HSE12s run on Li2TeI6 [R-3], two-dimensional crystal, 2 ML finished: electron affinity = 4.17 eV
PBEsol run on Ag4SiO4 (silver orthosilicate) [P4_2/n], (001) slab, 7.0 Å thick film finished: electron affinity = 5.87 eV
r²SCAN run on AcBr2I [Cmcm], (001) slab, 9.5 Å thick film finished: electron affinity = 3.10 eV
HSE06 run on Hg3STe2 [Imm2], (010) slab, 13.4 Å thick film finished: electron affinity = 4.51 eV
HSEsol run on Sr2In2O5 [C2/m], (100) slab, 19.2 Å thick film finished: electron affinity = 2.11 eV
HISS run on HfGeSi2O8 [Cmm2], (100) slab, 9.2 Å thick film finished: electron affinity = 5.01 eV
HSE06 run on La2Se3 (lanthanum(III) selenide) [P2_1/m], (010) slab, 10.6 Å thick film finished: electron affinity = 3.99 eV
HISS run on K2PdS2 [Pbam], (100) surface, 10.2 Å film finished: electron affinity = 3.02 eV
HSE06 run on TiVO4 [C2/m], (001) surface, 12.3 Å film finished: electron affinity = 5.44 eV
HSE06 run on AgCuAl2Se4 [I-42m], (100) slab, 8.4 Å thick film finished: electron affinity = 4.65 eV
LDA run on CaMgF4, thin film exposing the (001) face, ~8 Å thick, indexed on the ordered crystal's axes, outermost F replaced by Br finished: electron affinity = 2.98 eV
HSEsol run on BeHg5Te6 [Cm], (010) slab, 13.5 Å thick film finished: electron affinity = 4.21 eV
r²SCAN run on ZrSnS4 [Imma], (110) slab, 7.7 Å thick film finished: electron affinity = 5.25 eV
LDA run on ZrSe2 [P63mc], sheet, 4 layers (remark: doubtful: the smearing may have much effect on the result) finished: electron affinity = 5.60 eV; vs measured: ZrSe2 (P-3m1): electron affinity 5.02 eV ((001) face, photoemission threshold minus known band gap)
r2SCAN+rVV10 run on YFBr2, two-dimensional crystal finished: electron affinity = 3.53 eV
r²SCAN run on Sn2Zr3Se8 [C2/m], (110) slab, 20.0 Å thick film finished: electron affinity = 4.55 eV
HSE06 run on CuZnGaSe3 [Cm], (010) slab, 7.9 Å thick film finished: electron affinity = 3.56 eV
r²SCAN run on SrY2F8 [C2], (001) slab, 15.4 Å thick film finished: electron affinity = 1.07 eV
PBEsol run on HgPb2Br4 [C2/m], (110) slab, 4.2 Å thick film finished: electron affinity = 3.97 eV
mTASK run on MgMn2O8 [P-3m1], two-dimensional crystal, 1 layer thick finished: electron affinity = 6.36 eV
WC run on Na3H2I [Immm], (100) slab, 8.6 Å thick film finished: electron affinity = 1.14 eV
HSE06+D3 run on ZrS2 (zirconium disulfide) [R-3m], two-dimensional crystal, 2 ML finished: electron affinity = 5.18 eV
r²SCAN run on Pb3Sn2Se5 [Immm], (001) slab, 10.7 Å thick film finished: electron affinity = 4.71 eV
r²SCAN run on Y2O3, (001) film, about 13 Å thick, with Lu for the outermost Y finished: electron affinity = 1.55 eV